At the DD-PBE0 level, the point defect S_Br (5-fold site) in HfRb₂ClBr₅ (I4mm, tetragonal) (1 out of 20) shows a computed largest gap near E_F of 3.711 eV, a computed gap between the highest occupied and lowest unoccupied levels of 3.711 eV, a net magnetic moment of the simulation cell (spin only) of 1 μB and a largest local magnetic moment (spin contribution) of 0.614 μB.

At the vdW-DF-cx level, a neutral B vacancy in CuB2SnO6 (P-1) (30-atom cell) shows a computed largest gap near E_F of 2.025 eV and a computed gap between the highest occupied and lowest unoccupied levels of 0.088 eV.

At the HISS level, ordered ZrSnS₃.₅Se₀.₅ (P3m1, trigonal) shows a computed largest gap near E_F of 1.681 eV and a computed gap between the highest occupied and lowest unoccupied levels of 1.681 eV.

At the DFT-HSE06 level, the point defect Se_S in titanium disulfide (TiS₂) (I4₁/amd, tetragonal) (1 out of 32) (remark: doubtful: the cells may differ in a second way, such as a distortion that only some of them made, so their differences needn't come from the stated change) shows a computed largest gap near E_F of 0.506 eV and a computed gap between the highest occupied and lowest unoccupied levels of 0.506 eV. In experiments on undoped TiS2 (C6 (CdI2 type), P-3m1), the optical gap is 0.7 eV (298 K, near-stoichiometric, slightly Ti-rich).

At the DSH level, a Mn atom occupying an Y lattice site in ScY3O6 (R-3) (16.7% Mn) shows a computed largest gap near E_F of 5.332 eV, a computed gap between the highest occupied and lowest unoccupied levels of 5.332 eV, a net magnetic moment of the simulation cell (spin only) of 4 μB and a largest local magnetic moment (spin contribution) of 3.655 μB.

According to DFT-HSE06, magnesium mercury telluride (MgHg₂Te₃) (P3m1, trigonal) has a computed largest gap near E_F of 0.518 eV and a computed gap between the highest occupied and lowest unoccupied levels of 0.518 eV.

According to DFT-HSE06, ScAl2N3 (P3m1) has a computed largest gap near E_F of 4.270 eV and a computed gap between the highest occupied and lowest unoccupied levels of 4.270 eV.

According to vdW-DF3-opt2, the neutral point defect S_Se (site 1 of 7) in ordered In₀.₅Ga₀.₅S₀.₁₂₅Se₀.₈₇₅ (P1, triclinic) (32-atom supercell) has a computed largest gap near E_F of 0.400 eV and a computed gap between the highest occupied and lowest unoccupied levels of 0.400 eV.

According to HSE06+D3(BJ), the point defect Sn_Se in cinnabar-type mercury selenide (P3₂21, trigonal) (1 out of 12) has a computed largest gap near E_F of 0.650 eV and a computed gap between the highest occupied and lowest unoccupied levels of 0.650 eV. Experiment gives undoped HgSe (F-43m) a band gap of 0.0 eV (zero-gap material).

According to r2SCAN+rVV10, hexagonal lithium peroxide has a computed largest gap near E_F of 2.813 eV and a computed gap between the highest occupied and lowest unoccupied levels of 2.813 eV. Experimentally, it has an optical gap of 3.0 eV (powder, 295 K, UV/Vis diffuse reflectance).

According to PBEsol+D3(BJ), Sb substituting for Zn (next to 2 Br and 2 Cl) in Zn2Cl3Br (Pmm2) (1 in 8) (remark: doubtful) has a computed largest gap near E_F of 1.350 eV.

According to TASK, the point defect As_Ga (4-fold site) in monoclinic gallium oxide (1 out of 12) has a computed largest gap near E_F of 2.948 eV and a computed gap between the highest occupied and lowest unoccupied levels of 2.948 eV. Measurements on undoped Ga2O3 (C2/m) find a band gap of 4.87 eV (single crystal).

According to DFT-HSE06, the neutral point defect Li_La in LaLiC₂O₆ (C2/c, monoclinic) (40-atom supercell) has a computed largest gap near E_F of 5.764 eV, a computed gap between the highest occupied and lowest unoccupied levels of 0.397 eV, a net magnetic moment of the simulation cell (spin only) of 2 μB and a largest local magnetic moment (spin contribution) of 0.287 μB.

At the r2SCAN+rVV10 level, Cu substituting for Cd (next to 3 S and 1 Se) in MgCd3S3Se (P1) (1 in 12) shows a computed largest gap near E_F of 1.260 eV and a computed gap between the highest occupied and lowest unoccupied levels of 0.114 eV.

According to DFT-HSE06, strontium tantalum oxide (SrTa₄O₁₁) (P6₃22, hexagonal) has a computed largest gap near E_F of 5.117 eV and a computed gap between the highest occupied and lowest unoccupied levels of 5.117 eV.

At the HISS level, the neutral point defect N_C (next to 1 H) in a sheet of CuC₃NH₄I (40-atom supercell) shows a computed largest gap near E_F of 2.325 eV, a computed gap between the highest occupied and lowest unoccupied levels of 2.325 eV, a net magnetic moment of the simulation cell (spin only) of 1 μB and a largest local magnetic moment (spin contribution) of 0.267 μB.

According to evGW0@r2SCAN, the point defect W_Ti in LiNbO3-type magnesium titanate (R3c, rhombohedral) (1 out of 8) has a computed largest gap near E_F of 3.516 eV. In experiments on undoped MgTiO3 (geikielite, R-3), the band gap is 3.7 eV.

At the HSEsol level, Cr substituting for V in VP2O7 (P21) (1 in 4) (remark: doubtful) shows a computed largest gap near E_F of 1.882 eV.

According to r2SCAN+rVV10, Bi substituting for Pb (site 7 of 9) in Pb5Ge3O11 (P3) (1 in 15) has a computed largest gap near E_F of 2.207 eV and a computed gap between the highest occupied and lowest unoccupied levels of 0.000 eV. In experiments on undoped Pb5Ge3O11 (P3), the band gap is 3.2 eV (single crystal, approximate).

At the DFT-r2SCAN level, Ga substituting for Al in CdAlSbSe (R3m) (25% Ga) shows a computed largest gap near E_F of 0.837 eV and a computed gap between the highest occupied and lowest unoccupied levels of 0.837 eV.

At the DD-r2SCANH level, pyrochlore lanthanum stannate shows a computed largest gap near E_F of 5.502 eV and a computed gap between the highest occupied and lowest unoccupied levels of 5.502 eV. Experiment gives it a band gap of 4.3 eV (pyrochlore).

At the r2SCAN+rVV10 level, the neutral point defect Se_Sn in tin platinum selenide (Sn₂PtSe₆) (P-31m, trigonal) (27-atom supercell) shows a computed largest gap near E_F of 0.927 eV and a computed gap between the highest occupied and lowest unoccupied levels of 0.927 eV.

According to DFT-r2SCAN, FeCu₂SiS₄ (Pmn2₁, orthorhombic) has a computed largest gap near E_F of 0.683 eV and a computed gap between the highest occupied and lowest unoccupied levels of 0.683 eV.

According to DFT-HSE06, the point defect Ga_Ag in silver carbonate (Ag₂CO₃) (P2₁/m, monoclinic) (1 out of 12) has a computed largest gap near E_F of 2.192 eV and a computed gap between the highest occupied and lowest unoccupied levels of 2.192 eV. When undoped Ag2CO3 (monoclinic, P21/m) is measured, the band gap is 2.5 eV.

According to DD-RSH-CAM, calcium lead sulfide (CaPb₄S₅) (I4/m, tetragonal) has a computed largest gap near E_F of 1.678 eV and a computed gap between the highest occupied and lowest unoccupied levels of 1.678 eV.

At the RS-DDH level, the point defect S_O (site 3 of 3) in BaI₂O₆ (C2/c, monoclinic) (1 out of 24) shows a computed largest gap near E_F of 5.256 eV and a computed gap between the highest occupied and lowest unoccupied levels of 5.256 eV.

At the DFT-HSE06 level, a neutral Se vacancy (site 1 of 4) in CdZnSSe (P3m1) (48-atom cell) shows a computed largest gap near E_F of 1.715 eV and a computed gap between the highest occupied and lowest unoccupied levels of 1.715 eV. Experimentally, Cd0.5Zn0.5S0.5Se0.5 (wurtzite, P63mc) has a band gap of 2.45 eV (film, 300 K, optical transmission).

According to AM05, the point defect Al_Ga in ordered Sc₀.₂₅In₀.₅Ga₀.₂₅N (C2/m, monoclinic) (1 out of 6) has a computed largest gap near E_F of 0.978 eV and a computed gap between the highest occupied and lowest unoccupied levels of 0.978 eV.

At the BEEF-vdW level, the point defect Cd_Zn (next to 4 Te) in Zn₃STe₂ (C222, orthorhombic) (1 out of 12) shows a computed largest gap near E_F of 0.212 eV and a computed gap between the highest occupied and lowest unoccupied levels of 0.212 eV.

At the r2SCAN0 level, AlNbO4 (I41md) shows a computed largest gap near E_F of 4.882 eV and a computed gap between the highest occupied and lowest unoccupied levels of 4.882 eV.

At the DFT-HSE06 level, the point defect Pd_Li in cesium lithium bismuth bromide (CsLi₂BiBr₆) (R-3, rhombohedral) (1 out of 6) (remark: doubtful) shows a computed largest gap near E_F of 2.479 eV.

According to DFT-PBEsol, sodium uranium oxide (Na₄UO₅) (I4/m, tetragonal) has a computed largest gap near E_F of 2.189 eV and a computed gap between the highest occupied and lowest unoccupied levels of 2.189 eV.